Computed values

ordered In₀.₅Al₀.₅P₀.₅As₀.₅ (Pmm2), under 3 GPa pressure; DFT (PBEsol); unit cell dimension a: 4.016 Å; lattice constant b: 4.043 Å; lattice constant c: 5.689 Å; D_calc: 4.452 g/cc; mean nearest-neighbour distance: 2.418 Å; minimum first-shell coordination distance d_min of P: 2.368 Å
Mg2Zn4Se5Te (Cm), +2% biaxial strain in the (100) plane; HSE06 hybrid DFT; unit cell dimension a: 21.32 Å; lattice constant b: 4.228 Å; lattice constant c: 7.310 Å; D_calc: 4.464 g/cc; mean nearest-neighbour distance: 2.523 Å; minimum first-shell coordination distance d_min of Mg: 2.555 Å
TiAu₂ (I4/mmm), (110) biaxial strain, ε = -0.75%; DFT (PBEsol); unit cell dimension a: 3.418 Å; lattice constant c: 8.436 Å; D_calc: 14.89 g/cc; mean nearest-neighbour distance: 2.776 Å; minimum first-shell coordination distance d_min of Ti: 2.776 Å; maximum distance from Ti to its first-shell neighbors: 2.827 Å [measured: unstrained TiAu2 (I4/mmm): a = 3.43, c = 8.538 Å (diffraction)]
Fe₃Sn (P6₃/mmc), all spins aligned parallel; DFT (PBEsol); unit cell dimension a: 5.352 Å; lattice constant c: 4.254 Å; D_calc: 9.008 g/cc; mean nearest-neighbour distance: 2.498 Å [measured: Fe3Sn (Ni3Sn type, P63/mmc): a = 5.46 Å (high-temperature phase)]
CaFeRhP₂ (F222), ordered I4̄m2 structure; r2SCAN meta-GGA; unit cell dimension a: 5.520 Å; lattice constant b: 5.521 Å; lattice constant c: 9.813 Å; D_calc: 5.792 g/cc; mean nearest-neighbour distance: 2.439 Å
Ag₂ZnAlTe₄ (C2); r2SCAN meta-GGA; unit cell dimension a: 8.927 Å; lattice constant b: 12.15 Å; lattice constant c: 6.313 Å; D_calc: 5.613 g/cc; mean nearest-neighbour distance: 2.668 Å
LiH₃N₃C₃Se₃Cl (R3m), under 4 GPa pressure; HSE06+D3; unit cell dimension a: 8.670 Å; lattice constant c: 9.946 Å; D_calc: 2.773 g/cc; mean nearest-neighbour distance: 1.404 Å; ΔV/V_0: -14.87 %
Ta2SnS4Se2 (P3m1), +1.2% biaxial strain in the (0001) plane; r2SCAN+D3(BJ); unit cell dimension a: 3.485 Å; lattice constant c: 19.14 Å; D_calc: 6.327 g/cc; mean nearest-neighbour distance: 2.565 Å; minimum first-shell coordination distance d_min of Se: 2.673 Å; maximum distance from Se to its first-shell neighbors: 2.677 Å
SrIrGe₃ (I4mm), uniaxial strain ∥ [110]: +0.75%; r2SCAN meta-GGA; unit cell dimension a: 4.493 Å; lattice constant c: 10.08 Å; D_calc: 8.122 g/cc; mean nearest-neighbour distance: 2.608 Å; minimum first-shell coordination distance d_min of Sr: 3.284 Å; maximum distance from Sr to its first-shell neighbors: 3.533 Å
Be2Zn5S7 (R3m), +2% biaxial strain in the (0001) plane; HSE06 hybrid DFT; unit cell dimension a: 3.793 Å; lattice constant c: 63.66 Å; D_calc: 3.575 g/cc; mean nearest-neighbour distance: 2.263 Å; minimum first-shell coordination distance d_min of S: 2.089 Å; maximum distance from S to its first-shell neighbors: 2.345 Å
WMo₆ (C2/m), (001) biaxial strain, ε = +1.6%; r2SCAN meta-GGA; unit cell dimension a: 18.42 Å; lattice constant b: 4.535 Å; lattice constant c: 2.697 Å; D_calc: 11.25 g/cc; mean nearest-neighbour distance: 2.697 Å; minimum first-shell coordination distance d_min of W: 2.697 Å
TaSe₅ (Cmcm), under 4.5 GPa pressure; r2SCAN+D3(BJ); unit cell dimension a: 3.445 Å; lattice constant b: 12.39 Å; lattice constant c: 12.02 Å; D_calc: 7.450 g/cc; mean nearest-neighbour distance: 2.569 Å; minimum first-shell coordination distance d_min of Se: 2.499 Å
Rb₂MnFeC₆N₆ (Fm3̄m), uniaxial strain ∥ [111]: +0.5%; DFT (PBEsol); unit cell dimension a: 9.893 Å; D_calc: 3.004 g/cc; mean nearest-neighbour distance: 1.561 Å; minimum first-shell coordination distance d_min of Mn: 1.906 Å; maximum distance from Mn to its first-shell neighbors: 1.906 Å; mean transverse normal strain: -0.239 %
Sr2LiCuP2 (Pmm2); r2SCAN meta-GGA; unit cell dimension a: 4.168 Å; lattice constant b: 4.284 Å; lattice constant c: 14.49 Å; D_calc: 3.948 g/cc; mean nearest-neighbour distance: 2.655 Å
Cu₁₂Ga₃Ge (Fmm2), (100) biaxial strain, ε = -0.5%; r2SCAN meta-GGA; unit cell dimension a: 8.398 Å; lattice constant b: 10.31 Å; lattice constant c: 8.968 Å; D_calc: 8.935 g/cc; mean nearest-neighbour distance: 2.564 Å; minimum first-shell coordination distance d_min of Ga: 2.561 Å
AgI₃ (R3̄m), under 4.5 GPa pressure; r2SCAN meta-GGA; unit cell dimension a: 4.155 Å; lattice constant c: 27.15 Å; D_calc: 5.996 g/cc; mean nearest-neighbour distance: 2.888 Å; minimum first-shell coordination distance d_min of I: 2.881 Å; maximum distance from I to its first-shell neighbors: 2.909 Å
ordered Zn₀.₈₇₅Hg₀.₁₂₅Se₀.₈₇₅Te₀.₁₂₅ (P3m1); HSE06 hybrid DFT; unit cell dimension a: 4.102 Å; lattice constant c: 27.01 Å; D_calc: 5.646 g/cc; mean nearest-neighbour distance: 2.490 Å; minimum first-shell coordination distance d_min of Zn: 2.459 Å; maximum distance from Zn to its first-shell neighbors: 2.654 Å
CrRh₄ (I4/m), (001) biaxial strain, ε = -3%; r2SCAN meta-GGA; unit cell dimension a: 5.815 Å; lattice constant c: 3.921 Å; D_calc: 11.62 g/cc; mean nearest-neighbour distance: 2.576 Å; minimum first-shell coordination distance d_min of Cr: 2.576 Å; maximum distance from Cr to its first-shell neighbors: 2.698 Å
HfZr₅GaSb₂ (Amm2), (001) biaxial strain, ε = -2%; r2SCAN meta-GGA; unit cell dimension a: 3.849 Å; lattice constant b: 12.92 Å; lattice constant c: 7.722 Å; D_calc: 8.197 g/cc; mean nearest-neighbour distance: 2.835 Å; minimum first-shell coordination distance d_min of Hf: 2.674 Å
C₁₄H₁₄B₂N₂O₁₂Pt (P1̄), under 6 GPa pressure; r2SCAN+D3(BJ); unit cell dimension a: 3.217 Å; lattice constant b: 9.625 Å; D_calc: 2.853 g/cc; mean nearest-neighbour distance: 1.146 Å; minimum first-shell coordination distance d_min of C: 1.073 Å; maximum distance from C to its first-shell neighbors: 1.566 Å
BiNiO₃ (R3c); r2SCAN meta-GGA; unit cell dimension a: 5.432 Å; lattice constant c: 13.23 Å; D_calc: 9.304 g/cc; mean nearest-neighbour distance: 2.018 Å; minimum first-shell coordination distance d_min of Ni: 1.937 Å; maximum distance from Ni to its first-shell neighbors: 1.959 Å
guanajuatite (Bi₂Se₃), (001) biaxial strain, ε = +1.5%; r2SCAN meta-GGA; unit cell dimension a: 12.54 Å; lattice constant b: 4.198 Å; lattice constant c: 11.51 Å; D_calc: 7.177 g/cc; mean nearest-neighbour distance: 2.772 Å; minimum first-shell coordination distance d_min of Se: 2.712 Å [measured: Bi2Se3 (Pnma): a = 11.83, b = 4.09, c = 11.62 Å (diffraction, on the paper's own axes); unstrained Bi2Se3 (R-3m): density 7.51 g/cm³ (298 K)]
Sr₂SnO₄ (P4₂/ncm), (001) biaxial strain, ε = +2.4%; r2SCAN meta-GGA; unit cell dimension a: 5.919 Å; lattice constant c: 12.30 Å; D_calc: 5.518 g/cc; mean nearest-neighbour distance: 2.165 Å; minimum first-shell coordination distance d_min of O: 2.040 Å; maximum distance from O to its first-shell neighbors: 2.122 Å
HgTe (P63/mmc), at 0.5 GPa; DFT (PBEsol) (remark: doubtful: the k-mesh, or the interpolation on it, may be too coarse); unit cell dimension a: 4.844 Å; lattice constant c: 6.515 Å; mean nearest-neighbour distance: 2.797 Å; minimum first-shell coordination distance d_min of Te: 2.797 Å; maximum distance from Te to its first-shell neighbors: 2.797 Å